First-principles data

According to r2SCAN+rVV10, an isolated sheet of InScSe₃ (P3m1, trigonal) (N = 3 layers) (remark: doubtful) has a work function of 3.50 eV. At the PBE level, MoSi₆W₂(001) (C222, orthorhombic) (thickness t = 6.6 Å) shows a work function of 4.48 eV. At the RPBE level, germanium dioxide(001) (I4₁/amd, tetragonal) (thickness t = 11.4 Å) shows a work function of 6.46 eV. Experiment gives GeO2 (rutile, P42/mnm) a work function of 5.5 eV. At the r2SCAN level, the (010) surface of W3GeSi5 (Fmm2) (13.8 Å film) shows a work function of 4.29 eV. At the PBE level, ditungsten boride(101) (I4/mcm, tetragonal) (thickness t = 3.6 Å) shows a work function of 4.04 eV. According to PBE, Ge₂HfSi₂Ti(100) (C2, monoclinic) (thickness t = 6.6 Å) has a work function of 4.13 eV. According to LDA, AgCuZn₃(112̄0) (P3m1, trigonal) (thickness t = 8.5 Å) has a work function of 4.32 eV. At the LDA level, IrRuSi₄(112̄0) (R3̄m, rhombohedral) (thickness t = 8.0 Å) shows a work function of 4.92 eV. According to PBEsol, C₂Ru(100) (Pmmn, orthorhombic) (thickness t = 5.1 Å) (remark: doubtful: the cells may differ in a second way, such as a distortion that only some of them made, so their differences needn't come from the stated change) has a work function of 4.73 eV. According to PBE, the (110) surface of Ni2MnIn (Fm-3m) (4.3 Å film) has a work function of 4.35 eV. According to PW91, a sheet of FeS (P4/nmm) (5 layers) (remark: doubtful) has a work function of 4.87 eV. At the PBEsol level, beta-zirconium monosilicide(010) (thickness t = 10.0 Å) shows a work function of 3.29 eV. According to vdW-DF2, selenium monosulfide(001) (P4/mmm, tetragonal) (thickness t = 11.0 Å) has a work function of 5.35 eV. According to PBEsol, InLuNiZn(110) (F4̄3m, cubic) (thickness t = 6.9 Å) has a work function of 3.97 eV. At the PBE level, the (010) surface of TaNbP4 (Cm) (8.1 Å film) shows a work function of 4.30 eV. According to PBEsol, Co₂Pd(110) (I4/mmm, tetragonal) (thickness t = 5.5 Å) has a work function of 4.92 eV. According to PBEsol, Pb₄Pt(001) (Ccce, orthorhombic) (thickness t = 10.0 Å) has a work function of 4.01 eV. At the PBEsol level, the (110) surface of HfCoIrSi2 (Cmme) (9.5 Å film) shows a work function of 4.76 eV. According to PBE, a (110) film of NiZn (about 8 Å thick, with Fe for the outermost Zn) has a work function of 4.61 eV. According to LDA, delta-hafnium nitride(001) (thickness t = 6.7 Å) has a work function of 2.67 eV. When HfN (Fm-3m) is measured, the work function is 3.7 eV. At the PBEsol level, an isolated sheet of NbS₄W (Pm, monoclinic) (1L) shows a work function of 5.99 eV. According to optB86b-vdW, an isolated sheet of tungsten ditelluride (Pmn2₁, orthorhombic) (N = 2 layers) has a work function of 4.59 eV. Experiment gives WTe2 (Pmn21) a work function of 4.9 eV ((001) face, laser ARPES). According to PBEsol, the (10-10) surface of CdMnTe2 (P-3m1) (14.7 Å film) (remark: not the ground state) has a work function of 4.91 eV. At the PBE level, a film, in (110) orientation, of CuPtZr₂ (thickness t ≈ 9 Å) shows a work function of 3.71 eV.